Simulation summary

TaPt<sub>2</sub> in Cmcm / r²SCAN / computed band-gap energy: 0.00 eV
K<sub>2</sub>SnTe<sub>5</sub> in I4/mcm / HSE / computed band-gap energy: 1.12 eV
GaSbTe in Pnma / HSE / computed band-gap energy: 0.88 eV
Ba<sub>2</sub>MnO<sub>4</sub> in I4/mmm / r2SCAN+U / computed band-gap energy: 0.71 eV
Ti2TeO6 in Pbcn / HSE / computed band-gap energy: 3.54 eV
Gd2Si3O9 in P63/mcm / HSE / computed band-gap energy: 6.27 eV
MgIn<sub>3</sub>Sb<sub>3</sub>Te in R3m / G0W0 with spin-orbit coupling / computed band-gap energy: 0.78 eV
2H-WSe2 in P63/mmc / HSE / computed band-gap energy: 1.53 eV [experimental value: band gap 1.2 eV (2H, bulk, indirect)]
WN<sub>2</sub> in P-6m2 / an optimally tuned hybrid with spin-orbit coupling / computed band-gap energy: 1.14 eV
Sc<sub>2</sub>V<sub>11</sub>Ni<sub>3</sub> in P4/mmm / r²SCAN / computed band-gap energy: 0.00 eV
Pb4Zr3TiO12 in Pm / r2SCANh / computed band-gap energy: 3.98 eV
Ru<sub>2</sub>Si in Fm-3m / r²SCAN / computed band-gap energy: 0.00 eV
PbPoS<sub>3</sub> in R3c / HSE / computed band-gap energy: 1.18 eV
stalderite (TlCuZn<sub>2</sub>As<sub>2</sub>S<sub>6</sub>) / HSE / computed band-gap energy: 2.07 eV
CaHg<sub>2</sub>Sb<sub>2</sub> in I4<sub>1</sub>/amd / G0W0 with spin-orbit coupling / computed band-gap energy: 0.88 eV
RuRh3In4 in Cmmm / r2SCAN+rVV10 / computed band-gap energy: 0.00 eV
MgAl<sub>2</sub>SiAs<sub>4</sub> in Pmc2<sub>1</sub> / G0W0 with spin-orbit coupling / computed band-gap energy: 2.46 eV
LiZr4Rh4Cu3Sn4 in P-43m / HSE / computed band-gap energy: 0.28 eV
GaTaO4 in Pnc2 / an optimally tuned hybrid with spin-orbit coupling / computed band-gap energy: 5.61 eV [experimental value: GaTaO4 (P2/c): band gap 4.61 eV (powder, diffuse reflectance)]
YScO<sub>3</sub> in R-3 / HSE06+D3 / computed band-gap energy: 6.27 eV [experimental value: YScO3 (amorphous): band gap 6.0 eV (film)]
GeOF<sub>2</sub> in Pna2<sub>1</sub> / HSE / computed band-gap energy: 6.71 eV
InPSe2S2 in C2 / DD-r2SCANH with spin-orbit coupling / computed band-gap energy: 3.14 eV
Ni3GeO5 in P-31m / r2SCAN+U / computed band-gap energy: 2.90 eV
Mo<sub>3</sub>C<sub>2</sub> in Fddd / r²SCAN / computed band-gap energy: 0.00 eV [experimental value: Mo3C2 (complex hexagonal, P63/mmc): band gap 0 eV (a metal, no gap)]